Within SevenNet-0 (machine-learned potential), TiWC (P3m1) is found to have a compression modulus of 224 GPa.
TaNbW4 (F-43m, no. 216) was studied in SevenNet-0 (machine-learned potential), where its compression modulus equals 247 GPa.
Within rVV10, TiMo3S8 (P-6m2, no. 187) is found to have a compression modulus of 55 GPa.
BaPbZr2O6 (Fm-3m, no. 225) was studied in MACE-MPA-0+D3(BJ) (machine-learned potential), where its compression modulus equals 163 GPa.
Within PET-OMat-S (machine-learned potential), GaAl2Sb3 (P3m1, no. 156) is found to have a compression modulus of 48 GPa.
Within PET-MAD-S 1.6 (machine-learned potential), Hg2Cd3S4Se (R3m, no. 160) is found to have a compression modulus of 56 GPa.
Hf3ZrMo8 (R3m, no. 160) was studied in PET-OMAD-S (machine-learned potential), where its compression modulus equals 181 GPa.
Within PBEsol, Zn2AsI (R3m, no. 160) is found to have a compression modulus of 30 GPa.
fcc Sc was studied in PBEsol, where its compression modulus equals 54 GPa. As measured, Sc (P63/mmc) has a bulk modulus of 56.7 GPa (298 K).
Mg6BSi2 (P-62m, no. 189) was studied in SevenNet-l3i5 (machine-learned potential), where its compression modulus equals 61 GPa.
GeSiO4 (Cmmm, no. 65) was studied in LDA, where its compression modulus equals 289 GPa.
Within PBEsol, PdCd3 (Pm-3m, no. 221) is found to have a compression modulus of 105 GPa.
inverse perovskite Sc3AlN (in the unit cell of Sc3InN) was studied in LDA, where its compression modulus equals 109 GPa.
Within MACE-MPA-0 (machine-learned potential), Hf2IrNi (P4/mmm, no. 123) is found to have a compression modulus of 160 GPa.
BP (P63/mmc, no. 194) was studied in GFN1-xTB (tight binding), where its compression modulus equals 77 GPa. In the lab, BP (zinc blende, F-43m) shows a bulk modulus of 173 GPa (elastic measurements).
ScN (Fm-3m, no. 225) (in the unit cell of TiN) was studied in SevenNet-0 (machine-learned potential), where its compression modulus equals 445 GPa. Experimentally, ScN (Fm-3m) has a bulk modulus of 221 GPa (powder, synchrotron XRD in a diamond anvil cell to 53.9 GPa).